Ge₂ZrSnO₆ in #123; DD-PBE0; computed min. direct gap: 2.568 eV; median optical transition energy: 5.541 eV
Hf₃Nb₄N₇ in #12; r2SCAN; volume per atom: 11 Å³/atom
C₂₂H₁₈N₄O₆S₂ in #14, +0.5% strain applied along the [100] axis; MACE-MPA-0+D3(BJ) (machine-learned potential); volume per atom: 11 Å³/atom; vs measured: unstrained C22H18N4O6S2 (P21/c): volume = 9.99 Å³/atom (123 K, diffraction)
AgNiI₄ in #5; HLE16; maximum local spin moment: 1.189 μB
Rb₃CrO₈ in #121; PBEsol; maximum local spin moment: 1.100 μB; E_MAE (easy axis > 0): 0.002 meV per atom; E_MCA/V (easy axis positive): 0.023 MJ/m³; orbital magnetic moment μ_L of the most magnetic species: -0.030 μB
Ca₂Pt₂Hg in #71; r2SCAN; E_f: -0.9 eV atom⁻¹
TiMo₅Al₂ in #115; vdW-DF2; volume per atom: 16 Å³/atom
ludlockite PbFe₄As₁₀O₂₂, (001) biaxial strain, ε = +0.5%; r²SCAN+rVV10 (remark: not the ground state); unit-cell parameter a: 9.851 angstrom; b lattice parameter: 10.40 angstrom; lattice parameter c: 11.84 angstrom; crystal density: 4.664 g/cm^3; average nearest-neighbor distance ⟨d_NN⟩: 1.819 angstrom; smallest first-neighbour distance of lead: 2.519 angstrom; vs measured: PbFe4As10O22 (P-1): a = 10.41, b = 11.95, c = 9.86 Å (X-ray diffraction, on the paper's own axes); unstrained PbFe4As10O22 (ludlockite, P-1): density = 4.4 g/cm³ (measured specific gravity)
Pb₃SnS₄ in #25, -1.2% strain applied along the [010] axis; rev-vdW-DF2; unit-cell parameter a: 4.135 angstrom; b lattice parameter: 8.427 angstrom; lattice parameter c: 5.966 angstrom; crystal density: 6.938 g/cm^3; average nearest-neighbor distance ⟨d_NN⟩: 2.880 angstrom; smallest first-neighbour distance of tin: 2.731 angstrom
MnFe2Ni in P4/mmm, +1.6% biaxial strain in the (001) plane, other dimensions held; MACE-MPA-0 (machine-learned potential); strain energy per atom: 6.327 meV per atom; ⟨σ_∥⟩ (tension positive): 5.456 GPa
LiYbAu₂P₂ in #164; PET-OMat-S (machine-learned potential) (remark: without LO-TO splitting); top zone-centre optical mode: 274 1/cm
Sc3CuAu in P2/m; WC; near-Fermi-level density of states (DOS, window half-width ≈ 0.2 eV): 1.066 states/eV per atom
Co4Ga in I4/m; r2SCAN (remark: doubtful); volume per atom: 11 Å³/atom
SrFeRuO₆ in #149; r2SCAN; magnetization M: 0.6 Bohr magnetons per atom
Sc₂Ru₆C in #225; LDA; near-Fermi-level density of states (DOS, window half-width ≈ 0.2 eV): 1.364 states/eV per atom
ordered Cs₀.₅Rb₁.₅S in #115; vdW-DF-C09 (remark: without LO-TO splitting); top zone-centre optical mode: 194 1/cm
Y₂ZnPtO₆ in #12; HSE06 (remark: doubtful); electron band mass: 1.65 m_0
NbCrPt₆ in #123; PBEsol; near-Fermi-level density of states (DOS, window half-width ≈ 0.2 eV): 0.796 states/eV per atom; spin polarization near E_F: 63.47 %; maximum local spin moment: 2.951 μB
Na₂TcF₆ in #164; PBEsol; volume per atom: 13 Å³/atom
La₆GdSe₈ in #225; PBEsol+SOC; computed bandgap: 0.0 eV
Ca₃Al₃Sn₂NbO₁₄ in #150; HSE06; unit-cell parameter a: 8.209 angstrom; lattice parameter c: 5.046 angstrom; crystal density: 4.260 g/cm^3; average nearest-neighbor distance ⟨d_NN⟩: 1.899 angstrom
MgFeSn in P4/nmm, spins parallel; WC; magnetization M: 0.8 Bohr magnetons per atom
Cu₆Pd₂BiSb in #187; LDA; E_f: 0.2 eV atom⁻¹
CO₂ in #14; r2SCAN; lowest optical-branch frequency at the BZ center (negative for an imaginary mode): 65.72 1/cm; mean high-frequency relative permittivity: 2.873; polarization-averaged long-wavelength refractive index: 1.695; vs measured: CO2 (cubic): refractive index = 1.4 (at 589 nm, solid CO2)